Computed values

[r2SCAN] orthorhombic intermetallic TiNi [Pnma, No. 62]: average volume per atom = 13.4 Å3/atom; vs experiment: TiNi (P21/m): volume 13.69 Å³/atom (diffraction)